Simulation summary

1. ZnP2 in Pna2_1, orthorhombic: DFT (r2SCAN) linear pressure coefficient of Eg -15.7 meV/GPa, calculated V(dE_g/dV) 1.21 eV, calculated rate of change of the minimum vertical gap with the natural logarithm of volume -0.02 eV, bulk modulus B 77.2 GPa [experiment: ZnP2 (P43212): bulk modulus 62.91 GPa (listed as experimental)]
2. Zn2Ti3O8 in C2/m, monoclinic: DFT (r2SCAN) linear pressure coefficient of Eg 3.4 meV/GPa, calculated V(dE_g/dV) -0.51 eV, calculated rate of change of the minimum vertical gap with the natural logarithm of volume 0.22 eV, bulk modulus B 150 GPa
3. CaCr2F10 in C2, monoclinic: r²SCAN+U linear pressure coefficient of Eg -6.3 meV/GPa, calculated V(dE_g/dV) 0.18 eV, calculated rate of change of the minimum vertical gap with the natural logarithm of volume 0.18 eV, volume dependence of the magnetic moment, ∂ln m/∂ln V 0.06, bulk modulus B 28.3 GPa
4. Ba2YFeO5 in Cmc2_1, orthorhombic: r²SCAN+U linear pressure coefficient of Eg -7.3 meV/GPa, calculated V(dE_g/dV) 0.53 eV, volume dependence of the magnetic moment, ∂ln m/∂ln V 0.05, bulk modulus B 71.8 GPa
5. K2P2S6 in Immm, orthorhombic: r²SCAN+rVV10 linear pressure coefficient of Eg -78.7 meV/GPa, calculated V(dE_g/dV) 1.26 eV, calculated rate of change of the minimum vertical gap with the natural logarithm of volume 1.13 eV, bulk modulus B 16.0 GPa
6. CaHfN2 in R-3m, rhombohedral: DFT (r2SCAN) linear pressure coefficient of Eg -10.5 meV/GPa, calculated V(dE_g/dV) 1.91 eV, calculated rate of change of the minimum vertical gap with the natural logarithm of volume 2.11 eV, bulk modulus B 181 GPa
7. Sr2SnS4 in Ama2, orthorhombic: r²SCAN+rVV10 linear pressure coefficient of Eg 36.0 meV/GPa, calculated V(dE_g/dV) -1.32 eV, calculated rate of change of the minimum vertical gap with the natural logarithm of volume -1.27 eV, bulk modulus B 36.6 GPa
8. POCl3 in Pnma, orthorhombic: r²SCAN+rVV10 linear pressure coefficient of Eg 8.7 meV/GPa, calculated V(dE_g/dV) -0.09 eV, calculated rate of change of the minimum vertical gap with the natural logarithm of volume -0.09 eV, bulk modulus B 10.7 GPa
9. La2Cu2O2SeS in P4mm: DFT (r2SCAN) linear pressure coefficient of Eg -7.9 meV/GPa, calculated V(dE_g/dV) 0.67 eV, calculated rate of change of the minimum vertical gap with the natural logarithm of volume 0.67 eV, bulk modulus B 84.1 GPa
10. La3Au3Sb4 in I-43d, cubic: r²SCAN+rVV10 linear pressure coefficient of Eg -3.0 meV/GPa, calculated V(dE_g/dV) 0.24 eV, calculated rate of change of the minimum vertical gap with the natural logarithm of volume -1.27 eV, bulk modulus B 81.9 GPa
11. CsReBrCl3 in Ama2: r²SCAN+rVV10 linear pressure coefficient of Eg -16.3 meV/GPa, calculated V(dE_g/dV) 0.30 eV, calculated rate of change of the minimum vertical gap with the natural logarithm of volume 0.19 eV, bulk modulus B 18.2 GPa
12. MgWF6 in R-3: r²SCAN+U linear pressure coefficient of Eg 11.2 meV/GPa, calculated V(dE_g/dV) -0.19 eV, calculated rate of change of the minimum vertical gap with the natural logarithm of volume 0.06 eV, volume dependence of the magnetic moment, ∂ln m/∂ln V 0.00, bulk modulus B 17.1 GPa
13. C14H15BrO in P21: r²SCAN+rVV10 linear pressure coefficient of Eg -5.7 meV/GPa, calculated V(dE_g/dV) 0.07 eV, calculated rate of change of the minimum vertical gap with the natural logarithm of volume -0.12 eV, bulk modulus B 12.1 GPa
14. Cs2Al2O(AsO4)2 in P-1, triclinic: DFT (r2SCAN) linear pressure coefficient of Eg 77.3 meV/GPa, calculated V(dE_g/dV) -2.19 eV, calculated rate of change of the minimum vertical gap with the natural logarithm of volume -2.11 eV, bulk modulus B 28.3 GPa
15. BaGeF6 in Fm-3m, cubic: DFT (r2SCAN) linear pressure coefficient of Eg 94.4 meV/GPa, calculated V(dE_g/dV) -4.34 eV, calculated rate of change of the minimum vertical gap with the natural logarithm of volume -4.34 eV, bulk modulus B 46.0 GPa
16. ZnIn2Te4 in I-4: r²SCAN+rVV10 linear pressure coefficient of Eg 54.2 meV/GPa, calculated V(dE_g/dV) -1.71 eV, calculated rate of change of the minimum vertical gap with the natural logarithm of volume -1.71 eV, bulk modulus B 31.5 GPa
17. Ba2AlH7 in C2/c, monoclinic: DFT (r2SCAN) linear pressure coefficient of Eg 10.7 meV/GPa, calculated V(dE_g/dV) -0.37 eV, calculated rate of change of the minimum vertical gap with the natural logarithm of volume -0.28 eV, bulk modulus B 34.3 GPa
18. CsOH·2H2O in Pca2_1, orthorhombic: DFT (r2SCAN) linear pressure coefficient of Eg 233 meV/GPa, calculated V(dE_g/dV) -5.05 eV, calculated rate of change of the minimum vertical gap with the natural logarithm of volume -5.08 eV, bulk modulus B 21.6 GPa
19. C12H10Cl2N2S2 in Cc: r²SCAN+rVV10 linear pressure coefficient of Eg -29.5 meV/GPa, calculated V(dE_g/dV) 0.37 eV, calculated rate of change of the minimum vertical gap with the natural logarithm of volume 0.19 eV, bulk modulus B 12.5 GPa
20. AuAsS in Pca21: r²SCAN+rVV10 linear pressure coefficient of Eg -156 meV/GPa, calculated V(dE_g/dV) 5.52 eV, calculated rate of change of the minimum vertical gap with the natural logarithm of volume 3.62 eV, bulk modulus B 35.3 GPa
21. Ag2AsOF5 in Imm2, orthorhombic: DFT (r2SCAN) linear pressure coefficient of Eg -24.4 meV/GPa, calculated V(dE_g/dV) 0.80 eV, calculated rate of change of the minimum vertical gap with the natural logarithm of volume 0.67 eV, bulk modulus B 32.7 GPa
22. Ba3CaRu2O9 in P-3m1, trigonal: DFT (r2SCAN) linear pressure coefficient of Eg -6.5 meV/GPa, calculated V(dE_g/dV) 0.87 eV, calculated rate of change of the minimum vertical gap with the natural logarithm of volume 0.68 eV, volume dependence of the magnetic moment, ∂ln m/∂ln V 0.47, bulk modulus B 132 GPa
23. ordered inverse spinel Mn2TiO4: r²SCAN+U linear pressure coefficient of Eg -20.0 meV/GPa, calculated V(dE_g/dV) 3.11 eV, calculated rate of change of the minimum vertical gap with the natural logarithm of volume 3.60 eV, volume dependence of the magnetic moment, ∂ln m/∂ln V 0.13, bulk modulus B 156 GPa
24. LaPdSbO6 in P-31c, trigonal: DFT (r2SCAN) linear pressure coefficient of Eg 19.2 meV/GPa, calculated V(dE_g/dV) -2.77 eV, calculated rate of change of the minimum vertical gap with the natural logarithm of volume -2.84 eV, bulk modulus B 144 GPa
25. C12H28N6NiS2 in P-1, triclinic: r²SCAN+rVV10 linear pressure coefficient of Eg -92.1 meV/GPa, calculated V(dE_g/dV) 1.06 eV, calculated rate of change of the minimum vertical gap with the natural logarithm of volume -0.40 eV, bulk modulus B 11.5 GPa
26. kilchoanite (Ca3Si2O7): DFT (r2SCAN) linear pressure coefficient of Eg 51.5 meV/GPa, calculated V(dE_g/dV) -4.70 eV, calculated rate of change of the minimum vertical gap with the natural logarithm of volume -4.51 eV, bulk modulus B 91.2 GPa
27. monoclinic Li2Co(SO4)2: r²SCAN+U linear pressure coefficient of Eg 3.1 meV/GPa, calculated V(dE_g/dV) -0.16 eV, calculated rate of change of the minimum vertical gap with the natural logarithm of volume 0.03 eV, volume dependence of the magnetic moment, ∂ln m/∂ln V 0.00, bulk modulus B 53.9 GPa
28. La3O3S in R-3, rhombohedral: DFT (r2SCAN) linear pressure coefficient of Eg 13.5 meV/GPa, calculated V(dE_g/dV) -1.20 eV, calculated rate of change of the minimum vertical gap with the natural logarithm of volume -0.70 eV, bulk modulus B 89.2 GPa
29. Na2PtC2 in P-3m1: DFT (r2SCAN) linear pressure coefficient of Eg -0.8 meV/GPa, calculated V(dE_g/dV) 0.03 eV, calculated rate of change of the minimum vertical gap with the natural logarithm of volume -0.15 eV, bulk modulus B 35.6 GPa
30. chalcopyrite AgAlSe2: DFT (r2SCAN) linear pressure coefficient of Eg 52.9 meV/GPa, calculated V(dE_g/dV) -3.12 eV, calculated rate of change of the minimum vertical gap with the natural logarithm of volume -3.12 eV, bulk modulus B 59.1 GPa
31. KCuThS3 in Cmcm, orthorhombic: DFT (r2SCAN) linear pressure coefficient of Eg -20.2 meV/GPa, calculated V(dE_g/dV) 0.61 eV, calculated rate of change of the minimum vertical gap with the natural logarithm of volume 0.43 eV, bulk modulus B 30.4 GPa
32. Sr2CrSnO6 in C2/m, monoclinic: r²SCAN+U linear pressure coefficient of Eg 0.5 meV/GPa, calculated V(dE_g/dV) -0.08 eV, calculated rate of change of the minimum vertical gap with the natural logarithm of volume -0.08 eV, volume dependence of the magnetic moment, ∂ln m/∂ln V 0.45, bulk modulus B 174 GPa